manganese dibromide (MnBr2) (P-3m1) by r2SCAN0 → spin moment of Mn 4.61 μB [lab value: ordered moment 5 μB (trigonal, for Mn, 1.35 K)]
diamond-cubic germanium by HSE06 → computed band gap 0.73 eV
rubidium hexafluorozirconate (Rb2ZrF6) (P-3m1) by PBE → computed least direct gap 6.93 eV
alpha-Zn3P2 (P42/nmc) by r2SCANh → lattice constant a 8.039 Å, lattice constant c 11.328 Å [lab value: a = 8.113, c = 11.47 Å (tetragonal, Zn3P2 type (D5_9), single crystal, single-crystal X-ray diffraction)]
NaCl-type ytterbium(II) sulfide by revPBE → volume 22.5 Å³ per atom [lab value: volume 22.87 Å³/atom (diffraction)]
dicalcium ferrite (Ca2Fe2O5) (Pnma) by PBE0 (remark: in its own antiferromagnetic order) → net moment 0.00 μB per atom
spinel zinc chromite by PET-OMat, Reuss's bound at 300 K, on a structure that the potential relaxed and DFT didn't → bulk modulus 163 GPa [lab value: bulk modulus 183.1 GPa (spinel)]
gamma-caesium lead iodide (Pnma) by r2SCAN+D4 → lattice constant a 9.047 Å, lattice constant b 12.504 Å, lattice constant c 8.456 Å [lab value: a = 10.434, b = 4.79, c = 17.761 Å (293 K, diffraction, on the paper's own axes)]
vacancy-ordered double perovskite rubidium hexabromotellurate(IV) by r2SCANh → computed least direct gap 2.89 eV
spherocobaltite (cobalt(II) carbonate) by r2SCAN+U, Reuss's bound, as under hydrostatic pressure → bulk modulus 128 GPa [lab value: bulk modulus 125 GPa (calcite structure, powder, 300 K, high-pressure energy-dispersive XRD)]
CaC2-type cerium dicarbide by SCAN → energy of formation -0.28 eV per atom [lab value: formation enthalpy -97.1 kJ/mol, or -0.335 eV/atom (tetragonal, 298 K)]
strontium metagermanate (SrGeO3) (Pm-3m) by SCAN → bulk modulus 189 GPa [lab value: bulk modulus 194 GPa (powder X-ray diffraction in a diamond anvil cell)]
chalcopyrite CuGaTe2 (I-42d), on the r2SCAN+rVV10 structure by PBE0 → computed band gap 1.99 eV [lab value: band gap 1.2 eV (chalcopyrite, 300 K)]
delafossite CuLaO2 by HSEsol (remark: the highest polar mode's) → TO phonon at Γ 634 cm⁻¹
InSmBa2Te5 (Cmc21) by PBE+D3 → lattice constant a 4.549 Å, lattice constant b 20.102 Å, lattice constant c 14.026 Å [lab value: a = 4.535, b = 20.151, c = 14.086 Å (153 K, diffraction, on the paper's own axes)]
samarium orthochromite (SmCrO3) (Pnma) by RPBE → volume 11.8 Å³ per atom [lab value: SmCrO3 (Pm-3m): volume 11.50 Å³/atom (diffraction)]